Calculated properties

At the DFT-PBEsol level, cubic Cs3AlF6 (Fm-3m) (+1% uniaxial strain along [111]) shows an εs of 12.2.
At the WC level, metallic silver (at 3 GPa) shows a density of states within about 0.2 eV of the Fermi energy of 0.259 states/eV per atom and an average band velocity magnitude at EF of 14.32 10⁵ m/s.
At the PBE+D3(BJ) level, trigonal TaWMo2Se8 (No. 156) (+2% biaxial strain in the (0001) plane) shows a cell volume per atom of 20.8 Å³ per atom.
At the DFT (LDA) level, HfTi3O8 (C222) (remark: doubtful) shows a hole eff. mass (directional harmonic avg.) of 2.307 m₀.
According to rSCAN, trigonal TiMoN2 (No. 164) has a cell volume per atom of 9.8 Å³ per atom.
At the DFT-HSE06 level, In4ScAlN6 (P3m1) (at 20 GPa) shows a calculated minimum vertical band gap of 2.065 eV.
According to DFT-PBE, rhombohedral ScLaBiFeO6 (No. 146) (+2.4% biaxial strain in the (0001) plane) (remark: doubtful) has a hole eff. mass (directional harmonic avg.) of 6.528 m₀.
At the rev-vdW-DF2 level, tetragonal ordered Ga0.5Al0.5P (No. 115) (+3% uniaxial strain along [100]) shows a cell volume per atom of 21.1 Å³ per atom.
At the DFT-PBEsol level, rhombohedral B2CS (No. 160) shows a formation energy per atom of -0.08 eV per atom.
At the DFT-PBE level, hexagonal YFeCo3C (No. 191) shows a unit-cell edge length a of 5.046 angstrom and a cell parameter along the c axis of 6.631 angstrom.
According to PBE+U, orthorhombic La4CuCoO8 (No. 65) has a unit-cell edge length a of 5.687 angstrom, a b of 5.718 angstrom and a cell parameter along the c axis of 12.64 angstrom.
At the SCAN level, indium monophosphide shows a formation energy per atom of -0.35 eV per atom. As measured, InP (F-43m) has a formation enthalpy of -70.2 kJ/mol, or -0.3638 eV/atom (298 K, tin solution calorimetry).
According to r2SCAN+SOC, a sheet of SnBi2Te4 (remark: doubtful: it includes the strain energy of another functional's geometry) has a formation energy per atom of -0.19 eV per atom.
According to DFT-r2SCAN, rhombohedral TaNbCN (No. 166) (R-3m order with 25% unlike pairs) has a density of states within about 0.4 eV of the Fermi energy of 0.284 states/eV per atom.
According to DFT-PBE, CrMnO4 (Cmmm) (+0.8% uniaxial strain along [001]) has a calculated Eg of 0.00 eV.
At the PET-OMAD-S (machine-learned potential) level, monoclinic Ca2VN3 (No. 15) (+2.25% biaxial strain in the (001) plane, other dimensions held) shows a strain energy per atom of 9.357 meV per atom and an avg. in-plane stress (+ = tension) of 4.580 GPa.